Simulation summary

Ca₂Pt₃O₈ (space group R3̄m)
functional: DFT (r2SCAN)
formation enthalpy: -1.5 eV atom⁻¹

KLiTe (space group P4/nmm), Sb on Te's site
functional: the study of a defect (r2SCAN+rVV10, against HSE06's band edges)
peak emission energy E_em of the defect: 1.61 eV
defect capture barrier E_b (classical): 1.46 eV

CaSO4 (space group I41/a)
functional: DFT (r2SCAN)
formation enthalpy: -2.3 eV atom⁻¹
measured: CaSO4 (Cmcm): formation enthalpy -1434.5 kJ/mol (298 K, anhydrous)

CrTh₂N₃ (space group Immm)
functional: DFT (r2SCAN)
ρ_calc: 10.55 g/cm3
energy above the convex hull of competing phases: -83 meV per atom
cohesive energy: 6.57 eV atom⁻¹
DOS at the Fermi level: 0.12 per eV per atom
measured: density 10.623 g/cm³ (U2CrN3 type, X-ray density)

NaGdS₂ (space group R3̄m)
functional: DFT (PBEsol)
maximum local magnetic moment: 6.88 μ_B
magnetization: 0.00 T
FM stabilisation energy against the most favourable competing order: -6 meV per magnetic atom
measured: saturation moment per atom 1.8 μB (powder, 0.5 K, SQUID magnetometry)

CoBrCl (space group P222₁)
functional: r2SCAN+rVV10
formation enthalpy: -0.8 eV atom⁻¹

wurtzite ZnTe (space group P63mc)
functional: r2SCAN+D4
ρ_calc: 5.68 g/cm3
energy above the convex hull of competing phases: 6 meV per atom
measured: ZnTe (F-43m): density 5.64 g/cm³ (300 K)

CsPt2As2 (space group I4/mmm), (103) surface
functional: r2SCAN+rVV10
surface formation energy: 0.5 J/m^2

YCoO₃ (space group P2₁/m), element: O, temperature: 1200, vacancies: 2
functional: PET-MAD, by classical dynamics
log₁₀ O-ion conductivity (or upper bound) at 1200 K with 2% O vacancies from MD with a universal interatomic potential: -0.81 S/cm
O diffusion activation energy E_a (2% of O sites vacant, MD with a universal MLIP): 0.54 eV

Hf-capped stack of 12 AlN planes on GaN (strain −2.4%, channel plane no. 2 containing In)
functional: our DFT code (LDA)
remark: planes in order from the GaN
min. buckling of a nitride atomic layer: 0.58 Å
2DEG depth z_2DEG: 3.42 Å
subband spacing: 1.14 eV

KPtSb (space group P63/mmc), (0001) surface
functional: r2SCAN+rVV10
surface formation energy: 0.5 J/m^2

solute Hf in host Rh (T = 800 °C, −0.8 GPa applied)
functional: DFT (PBEsol)
remark: positive pressure is hydrostatic tension
binding energy between a solute atom and a vacancy: 0.130 eV
migration barrier for solute–vacancy exchange: 1.04 eV
solute relaxation volume (ΔV_rel): 5.49 Å3

Li₆CaB₈O₁₆ (space group P2)
functional: DD-r2SCANH
theoretical band-gap energy: 11.3 eV

PbNbS₂ (space group P3m1)
functional: DFT (r2SCAN)
maximum local magnetic moment: 0.12 μ_B
magnetization: 0.01 T
magnitude of the spin polarization at the Fermi level: 10 %
FM stabilisation energy against the most favourable competing order: 2 meV per magnetic atom

Ba₂Pt₂Al (space group Immm)
functional: DFT (PBE)
formation enthalpy: -0.8 eV atom⁻¹

AlSb doped to 10^20.4 cm⁻³ with mercury and grown at 900 °C with the anion chemical potential a fraction 0.95 of the way from the anion-poor to the anion-rich limit
functional: VASP (PBEsol)
log10 of the free hole concentration p in cm⁻³: 20.39
dopant supersaturation: 0.203 eV

Ho₂PtZn (space group Fm3̄m)
functional: DFT (r2SCAN)
ρ_calc: 11.61 g/cm3
energy above the convex hull of competing phases: 36 meV per atom
DOS at the Fermi level: 0.43 per eV per atom

Li₄TiS₄ (space group I222), (001)-oriented surface, against: water
functional: band alignment in DD-RSH-CAM (as a correction to r2SCAN+rVV10)
energy offset E_CBM − E(H⁺/H₂) at pH 7 (DD-RSH-CAM, vacuum scale): -1.34 eV
energy of the water oxidation level at pH 7 relative to the DD-RSH-CAM valence band maximum: 3.25 eV
lower of the DD-RSH-CAM driving forces for HER and OER at pH 7: -1.34 eV

NaVN₂ (space group P4/nmm)
functional: DFT (r2SCAN)
magnetic moment: 0.0 μB/atom

Ba₃P₂ (space group R3̄c)
functional: r2SCAN+rVV10
mean atomic volume: 41 Å³ per atom

Sm2Hf2O7 (space group Fd-3m)
functional: hybrid DFT (HSE06)
remark: 4f levels left out
theoretical minimum direct band gap: 5.22 eV

L10 AgAu (space group P4/mmm)
functional: DFT (r2SCAN)
mean atomic volume: 17 Å³ per atom

TlCdGaS₄ (space group I4̄)
functional: r2SCAN with spin-orbit coupling
spin splitting at the top of the valence band with the r2SCAN meta-GGA: 1 meV
r2SCAN Rashba coefficient α_R at the valence band maximum: 0.09 eV Å
r2SCAN spin splitting at the conduction band minimum: 0.000 meV
Rashba parameter at the conduction band minimum (r2SCAN): 0.03 eV Å
valence-band-edge valley splitting calculated with r²SCAN: 0.000 meV

Br|Si2Ge1|H at −2.6% strain with 12×10¹² electrons per cm²
functional: our DFT code (LDA, charged gate)
electric-field-induced band gap shift: -76 meV
capacitive equivalent thickness: 1.41 nm

La₂C₂Te (space group C2/m)
functional: DFT (r2SCAN)
ρ_calc: 6.00 g/cm3
energy above the convex hull of competing phases: -74 meV per atom
cohesive energy: 6.07 eV atom⁻¹
DOS at the Fermi level: 0.39 per eV per atom

RaZnOS (space group Cmcm)
functional: hybrid DFT (HSE06)
theoretical band-gap energy: 3.3 eV

Ba4Sc2Si2O11 (space group R-3m)
functional: NEVPT2
energy of the ⁴T2 crystal-field band of trivalent chromium: 1.83 eV
Cr³⁺ ⁴T1(F) band energy: 2.79 eV

BaPd₂Ge₂ (space group I4/mmm), (001)-oriented surface
functional: r2SCAN+rVV10
surface formation energy: 0.9 J/m^2

NdRhIr2B2 (space group Cmmm)
functional: DFT (r2SCAN)
mean atomic volume: 14 Å³ per atom

Si(111) with mixed As/OH/Sb termination (1/3 ML each) under +1.4% strain
functional: our DFT code (r2SCAN)
ionization energy I: 4.88 eV
surface electron affinity: 4.22 eV

KSbF₆ (space group R3̄)
functional: DFT (r2SCAN)
magnetic moment: 0.0 μB/atom

In₄PAs₃ grown cation layer first on Al₃GaSb₄ strained by +0%, with Ge–Ge pairs incorporated
functional: our DFT code (LDA)
remark: positive if it keeps its carrier in the second material
valence band offset: 0.432 eV
conduction band offset (CBO): -1.16 eV